First-principles data

When the (010) surface of Re10Ga11Si9 (P2) is calculated with BEEF-vdW, on RPBE's structures, the adsorption energy ΔE_C calculated with the BEEF-vdW functional is 2.12 eV, the adsorption energy ΔE_O calculated with the BEEF-vdW functional is -0.38 eV and the difference in adsorption energies ΔE_ads(C) − ΔE_ads(O) at the BEEF-vdW level is 2.50 eV.

We ran r2SCAN+rVV10 on CaAuBi (P4/nmm, tetragonal) and found that its formation energy per atom is -0.66 eV/atom.

When uranyl peroxide (I4/mmm, tetragonal) is calculated with r2SCAN+rVV10, the computed Eg is 0.77 eV.

We ran DFT (LDA) on TbCo2Ge2 (I4/mmm, tetragonal) and found that its formation energy per atom is -0.72 eV/atom.

We ran our DFT code (r2SCAN) on Bi impurity in strained Si(001) under Br (ε = +2%, Δμ_Br = −0.5 eV) and found that its surface free energy is 0.814 J/m^2, its clearing chemical potential is -1.11 eV, its average surface stress τ_avg is 0.0902 N/m, its chemical-potential margin to the nearest phase boundary is 0.58 eV and its E_seg is -2.06 eV.

When the (100) surface of SrAl4 (I4/mmm) is calculated with r2SCAN+rVV10, the E_surf is 0.97 J/m^2.

We ran RPBE on a (111)-oriented EuRu2C2 surface (Fddd, orthorhombic) and found that its energy of carbon adsorption with the revised Perdew–Burke–Ernzerhof (RPBE) functional is 2.36 eV, its energy of oxygen adsorption with the revised Perdew–Burke–Ernzerhof (RPBE) functional is -0.46 eV and its RPBE adsorption energy of C relative to that of O is 2.82 eV.

When the Li-O defect in Al3Ga33N36 is calculated with HSE06 with charge correction, and PBE+U band edges corrected to HSE06, the defect level above the VBM is 1.030 eV.

We ran drift-diffusion with capture rates from HSE06-corrected PBE levels and PBE couplings on the Te–Sn pair in 4-µm-thick silicon with a doping concentration of 6.2×10¹⁴ cm⁻³ and found that its base-10 logarithm of the dark current density is -19.2 A/cm².

When LaCoNi3Zn (P-6m2) is calculated with DFT (r2SCAN), the crystallographic density Dx is 8.22 g cm⁻³, the energy above the convex hull of competing phases is 74 meV/atom, the cohesive energy per atom is 4.21 eV/atom and the density of states at the Fermi energy is 0.62 per eV per atom.

We ran DFT (PBE) on a (021)-oriented orthorhombic tungsten diphosphide surface and found that its E_surf is 1.48 J/m^2.

When BaSrPt (F-43m, cubic) is calculated with DFT (r2SCAN), the crystallographic density Dx is 6.51 g cm⁻³, the energy above the convex hull of competing phases is 43 meV/atom, the cohesive energy per atom is 3.85 eV/atom and the density of states at the Fermi energy is 0.31 per eV per atom.

We ran DFT (r2SCAN) on Ta2NbCl7 (I4/mmm, tetragonal) and found that its electronic part of the relative permittivity at the r²SCAN level is 4.79.

When MgF2 (P-31m) is calculated with DFT (r2SCAN), the elastic shear modulus is 57 GPa and the Young modulus is 144 GPa. In experiments on MgF2 (P42/mnm), the shear modulus is 54.7 GPa (298 K, ultrasonic pulse superposition). In experiments on MgF2 (tetragonal, P42/mnm), the Young's modulus is 138.5 GPa.

When a solid solution of 30 mol% MgTe in ZnTe, Ag-doped at a level of 10^20.7 cm⁻³, grown under hydrogen (10^−1 bar, 1000 °C, anion share 1) and thermally annealed at 500 °C is calculated with VASP (PBEsol with hybrid band edges), the acceptor level EA is 0.244 eV and the supersaturation of the dopant is 0.0434 eV.

We ran r2SCAN+rVV10 on magnesium gallium selenide (I-42m, tetragonal) and found that its crystallographic density Dx is 4.58 g cm⁻³, its energy above the convex hull of competing phases is 17 meV/atom and its cohesive energy per atom is 3.58 eV/atom.